Calculated properties

Calculations on Nb replacing Mo (NbMo) (site 1 of 4) in orthorhombic TiMo₇ (Cmmm) (3.57% Nb-doped) with r²SCAN yield an a-axis lattice constant of 6.318 Å, a b-axis lattice constant of 8.898 Å, a c-axis lattice parameter of 4.472 Å, a mean distance between the dopant and its 8 nearest neighbours of 2.754 Å and a change in average atomic volume of 0.453 %.
Calculations on monoclinic Ta₃SbN₄O₄ (Cm) with LAK (remark: doubtful) yield an electron effective mass of 0.94 m_e.
Calculations on a 2D sheet of rhombohedral Sb₂Se₂Te (R3̄m) (3 ML) with SevenNet-0+D3(BJ) (machine-learned potential) yield a cleavage energy of 0.5 J m⁻².
Calculations on a 2D sheet of hexagonal InGaTe₂ (P6₃mc) (3 ML) with r2SCAN+D3(BJ)-ATM yield an electron effective mass of 0.28 m_e.
Calculations on tetragonal HfTiO₄ (hafnium titanate) (I4₁md) with MACE-MPA-0 (machine-learned potential) yield an alloy formation enthalpy from the P42/mnm parent compounds TiO₂ and HfO₂ of 23.70 meV atom⁻¹.
Calculations on CuSe2 (Pnnm) with GGA-PBEsol yield a formation enthalpy of -0.1 eV per atom. In the lab, it shows a formation enthalpy of -43.1 kJ/mol (at 298 K, by calorimetry).
Calculations on Al replacing Sn (AlSn) in rhombohedral Mg₃ZnSn₂O₈ (R3̄m) (1 out of 4) with GGA-PBEsol yield an a-axis lattice constant of 6.026 Å, a c-axis lattice parameter of 14.68 Å, a mean distance between the dopant and its 4 nearest neighbours of 1.827 Å and a change in average atomic volume of -3.183 %.
Calculations on WC-type molybdenum phosphide (112̄0) (6.4 Å thin film) with rev-vdW-DF2 (remark: doubtful: it includes the strain energy of another functional's geometry) yield a γ_surf of 2.7 J m⁻².
Calculations on a neutral Ge-site vacancy (VGe) (site 2 of 5) in monoclinic Ge₅Si₇ (Cm) (36-atom simulation cell, Ge-rich chemical potentials) with SevenNet-l3i5 (machine-learned potential) yield a formation energy E_f of 2.6 eV.
With GGA-PBEsol, we obtain for orthorhombic GeSiO₄ (100) (Pmn2₁) (5.6 Å thin film) an electron affinity χ of 5.1 eV.
With Stillinger-Weber (force field), we obtain for tetragonal CdHg₄Se₅ (I4̄m2) a volume of 28 Å^3/atom.
Calculations on Mg substituting for Al (site 5 of 6) in Al6PAs5 (Pm) (1 in 12) with GGA-PBEsol yield a substitutional energy of 0.9 eV.
Calculations on tetragonal K₂TaNbO₆ (P4/mmm) with MACE-MPA-0 (machine-learned potential) yield a formation enthalpy of -2.7 eV per atom.
Calculations on a neutral Sn vacancy in SiSn (F-43m) (32-atom cell) with r²SCAN (remark: doubtful: the moment doesn't fit the electron count, so bands are partly filled on this k-mesh) yield a total spin moment m_s of the cell of 0.667 μ_B and a largest local magnetic moment (spin contribution) of 0.059 μ_B.
Calculations on trigonal SrBi₂O₆ (P3̄1m) with r2SCAN+rVV10 yield a bulk modulus of 86 GPa.
With LDA, we obtain for Si substituting for Ga (site 1 of 2) in defect chalcopyrite ZnGa2Te4 (I-4) (1 in 10) (remark: doubtful: it includes the strain energy of another functional's geometry) a substitutional energy of 1.6 eV.
Calculations on a neutral O-site vacancy (VO) (site 1 of 3) in orthorhombic GeSi₃O₈ (Cmmm) (24-atom host supercell, chemical potentials taken from the elemental phases) with GGA-PBEsol yield a formation energy E_f of 6.5 eV.
Calculations on a neutral As vacancy (site 6 of 7) in GaAl6As7 (Cm) (42-atom cell, from the pure elements) with PET-OMat-S (machine-learned potential) yield a formation energy E_f of 3.7 eV.
Calculations on Mg3Cu2Ag3 (C222) with r²SCAN (remark: doubtful: it includes the strain energy of another functional's geometry) yield an alloy formation enthalpy from the C222 parent compounds Mg₃Cu₅ and Mg₃Ag₅ of 27.45 meV atom⁻¹.
With r²SCAN, we obtain for Sb replacing S (SbS) (next to 2 Mo and 1 Re) in orthorhombic MoReS₂Te₂ (Imm2) (6.25% Sb-doped) a density of electronic states g(E) within roughly 0.4 eV on either side of the Fermi level of 0.406 states/eV per atom.
Calculations on neutral interstitial Cu (Cuᵢ) in monoclinic lanthanum tantalate (24-atom host supercell, chemical potentials taken from the elemental phases) with vdW-DF-cx (remark: doubtful: it includes the strain energy of another functional's geometry) yield a formation energy E_f of 3.2 eV.
Calculations on rhombohedral Zn₂InGa₃O₈ (R3̄m) with HSE06@PBE yield a calculated largest energy gap near the Fermi level of 3.374 eV and a calculated HOMO-LUMO gap of 3.374 eV.
Calculations on the (0001) surface of β-Si3N4 (P63/m) (5.9 Å film) with PBE0@PBE yield a valence band maximum below the vacuum level of 7.4 eV.
Calculations on orthorhombic Ga₂AlAs₃ (010) (Imm2) (12.2 Å thin film) with PET-OMAD-S (machine-learned potential) yield a γ_surf of 0.6 J m⁻².